Computed values

CO$_{8}$Si$_{3}$ [C2, no. 5] was studied in r²SCAN, where its electron effective mass m* equals 0.52 m_e. Within GGA-PBEsol, a substitutional germanium impurity at the gallium site (Ge$_\text{Ga}$) in As$_{2}$Ga$_{2}$InSb [Cm, no. 8] (at a (001) biaxial strain of -1% (ordered structure's axes), site fraction 1/10) (remark: doubtful) is found to have a ΔE$_{sub}$ of 0.91 eV. Within CHGNet 0.3.0 (machine-learned potential), CuNi$_{2}$O$_{4}$ [Fd$\bar{3}$m, no. 227] is found to have a volume per atom of 10.0 Å³ per atom. Within PBE0@PBE, AlGaSb$_{2}$(11$\bar{2}$0) [P3m1, no. 156] (4.4 Å slab) is found to have an E$_{vac}$ − E$_{VBM}$ of 5.90 eV. BaO$_{6}$SrTi$_{2}$ [P4/mmm, no. 123] was studied in MACE-MPA-0 (machine-learned potential), where its volume per atom equals 12.7 Å³ per atom. A substitutional phosphorus impurity at the selenium site (P$_\text{Se}$) (next to 3 W) in MoSe$_{4}$W [P$\bar{6}$m2, no. 187] (1 in every 16 substituted) was studied in PBE+D3(BJ), where its a-axis lattice constant equals 3.281 angstrom, its c equals 12.54 angstrom, its mean dopant-site bond length (CN = 3) equals 2.413 angstrom and its volume change per atom equals -1.412 %. Sn substituting for P (site 4 of 4) in In5P4As [R3m] (25% Sn) was studied in GGA-PBE, where its calculated ε(lowest unoccupied) − ε(highest occupied) equals 0.000 eV. A neutral Se vacancy (site 3 of 3) in Ga4Se3S [P3m1] (under -2.4% of biaxial strain in the (0001) plane, 32-atom cell) was studied in PBE+D4, where its calculated largest gap near E$_{F}$ equals 0.422 eV and its calculated ε(lowest unoccupied) − ε(highest occupied) equals 0.422 eV. Within GGA-PBEsol, a substitutional zinc impurity at the silver site (Zn$_\text{Ag}$) (site 4 of 5) in Ag$_{5}$Li$_{3}$ [P3m1, no. 156] (20% Zn doping) is found to have a near-Fermi-level density of states (DOS, window half-width ≈ 0.4 eV) of 0.323 states/eV per atom. Within LDA, a nanosheet of FeSe [P4/nmm, no. 129] (3L) (remark: doubtful) is found to have a work function φ of 4.59 eV. In experiments on FeSe (P4/nmm), the work function is 5.05 eV (on the (001) face, by laser photoemission, on a cleaved crystal). Within GGA-PBE, a neutral Sn vacancy in ZrSnTe [P4/nmm] (24-atom cell, from the pure elements) is found to have an E$_{f}$ of 0.91 eV. A nanosheet of MoSeTe [P6$_{3}$mc, no. 186] (thickness 1 layer) was studied in rev-vdW-DF2 (remark: doubtful), where its E$_{vac}$ − E$_{VBM}$ equals 4.96 eV.